[LAK] Sr2Pd4As2SbP (P4mm): density of states within about 0.4 eV of the Fermi energy = 0.413 states/eV per atom
[GGA-PBEsol] hexagonal NbTa2V3C6 (P-6): density of states within about 0.4 eV of the Fermi energy = 0.520 states/eV per atom, ΔH_mix relative to VTaC2 (P-6) and VNbC2 (P-6) = 0.353 meV per atom
[r²SCAN] triclinic Pd5PtGeSi2 (P1): density of states within about 0.4 eV of the Fermi energy = 0.218 states/eV per atom
[GGA-PBE] anti-NiAs-type NbN, neutral nitrogen-site vacancy, 36-atom cell: density of states within about 0.4 eV of the Fermi energy = 0.294 states/eV per atom
[GGA-PBEsol] trigonal Al6CuNi2Pt (P3m1): density of states within about 0.4 eV of the Fermi energy = 0.226 states/eV per atom
[GGA-PBE] trigonal ordered Hf0.5Ti0.5Te2 (P-3m1), substitutional bismuth impurity at the hafnium site, 1 in 4: density of states within about 0.4 eV of the Fermi energy = 0.451 states/eV per atom
[SCAN] trigonal NbMo2TiS8 (P3m1), substitutional antimony impurity at the molybdenum site (site 2 of 2), 1 in 6: density of states within about 0.4 eV of the Fermi energy = 0.376 states/eV per atom
[GGA-PBE] monoclinic ordered Si0.5Ge0.2Sn0.3 (Cm): density of states within about 0.4 eV of the Fermi energy = 0.093 states/eV per atom
[GGA-PBEsol] cubic Ag2La (Fd-3m), neutral silver-on-lanthanum antisite defect, 24-atom cell: density of states within about 0.4 eV of the Fermi energy = 0.830 states/eV per atom
[GFN1-xTB (tight binding)] orthorhombic CSi7 (Amm2), substitutional phosphorus impurity at the carbon site, 1 in 4: density of states within about 0.4 eV of the Fermi energy = 0.145 states/eV per atom
[PBE+D3(BJ)] Sn2S2SeTe (P3m1), Sb substituting for Te, under +1% of biaxial strain in the (0001) plane (on the ordered crystal's own axes), 1 in 4: density of states within about 0.4 eV of the Fermi energy = 0.296 states/eV per atom
[GGA-PBE] HfTi2N3 (I4/mmm): density of states within about 0.4 eV of the Fermi energy = 0.380 states/eV per atom
[vdW-DF] trigonal GaPdLiCl6 (P-31c), substitutional cobalt impurity at the gallium site, 1 in 4: density of states within about 0.4 eV of the Fermi energy = 0.527 states/eV per atom
[DFT-LDA] Hf2TiCN2 (P3m1), Si substituting for C, 1 in 4: density of states within about 0.4 eV of the Fermi energy = 0.299 states/eV per atom
[rSCAN] tetragonal ordered In0.5Ga0.5Te (P4/mmm), substitutional lead impurity at the indium site, 25% Pb: density of states within about 0.4 eV of the Fermi energy = 0.402 states/eV per atom
[GGA-PBEsol] tetragonal Al7CuCa2 (P4mm): density of states within about 0.4 eV of the Fermi energy = 0.273 states/eV per atom
[DFT-LDA] monoclinic ordered Zr0.4Ti0.6N (C2/m), substitutional lead impurity at the titanium site (site 1 of 2), 1 in 9: density of states within about 0.4 eV of the Fermi energy = 0.385 states/eV per atom
[revTPSS] W, neutral interstitial carbon, 32-atom cell: density of states within about 0.4 eV of the Fermi energy = 0.498 states/eV per atom
[r²SCAN] orthorhombic ZrHfN (Cmmm): density of states within about 0.4 eV of the Fermi energy = 0.421 states/eV per atom
[GGA-PBEsol] orthorhombic AuPdNi2 (Pmm2) (remark: doubtful: the average over energy may be far from the value at the Fermi level itself, and can even change the other way): density of states within about 0.4 eV of the Fermi energy = 1.463 states/eV per atom, electron spin polarization in an energy window around EF = -65.74 %
[r²SCAN] K2Mg3Ga3 (R3m), neutral Mg vacancy (next to 4 Ga, 4 K and 6 Mg), 32-atom cell: density of states within about 0.4 eV of the Fermi energy = 0.337 states/eV per atom
[rSCAN] B2 RuSc (Pm-3m), substitutional zirconium impurity at the scandium site, 25% Zr: density of states within about 0.4 eV of the Fermi energy = 0.611 states/eV per atom
[r²SCAN] monoclinic Nb2Ta2AsP3 (Cm), substitutional molybdenum impurity at the tantalum site (site 2 of 4), 25% Mo: density of states within about 0.4 eV of the Fermi energy = 0.264 states/eV per atom
[r²SCAN] triclinic Ti5Hf2N7 (P-1), neutral nitrogen-site vacancy (site 4 of 4), 28-atom cell: density of states within about 0.4 eV of the Fermi energy = 0.411 states/eV per atom
[GGA-PBEsol] tetragonal CuTh2 (I4/mcm), neutral copper-on-thorium antisite defect, 24-atom cell: density of states within about 0.4 eV of the Fermi energy = 1.153 states/eV per atom
[DFT-LDA] InZr2C MAX phase (P63/mmc), substitutional aluminum impurity at the indium site, 12.5% Al: density of states within about 0.4 eV of the Fermi energy = 0.341 states/eV per atom
[GGA-PBE] hexagonal SnPt2Li (P63/mmc): density of states within about 0.4 eV of the Fermi energy = 0.442 states/eV per atom
[BLYP] orthorhombic Hf4CN (Cmmm), substitutional vanadium impurity at the hafnium site (next to 1 C and 2 N), 6.25% V: density of states within about 0.4 eV of the Fermi energy = 0.520 states/eV per atom
[r²SCAN] trigonal ordered W0.5Mo0.5Al5 (P312): density of states within about 0.4 eV of the Fermi energy = 0.174 states/eV per atom
[DFT-LDA] rhombohedral GeSb2Se4 (R-3m), neutral germanium-on-selenium antisite defect (next to 3 Ge and 3 Se), 28-atom cell: density of states within about 0.4 eV of the Fermi energy = 0.377 states/eV per atom
[PW91] Hf4NbC5 (I4/mmm), O substituting for C (next to 5 Hf and 1 Nb), 20% O: density of states within about 0.4 eV of the Fermi energy = 0.252 states/eV per atom
[PW91] Co (Fm-3m): density of states within about 0.4 eV of the Fermi energy = 1.161 states/eV per atom, electron spin polarization in an energy window around EF = -66.56 %, maximum spin magnetic moment on a single atom = 1.662 μ_B [measured: Co (cubic close-packed (fcc), nanocrystalline, Fm-3m): ordered moment = 1.8 μB (film, 21.6 nm, for Co, 300 K, SQUID magnetometry)]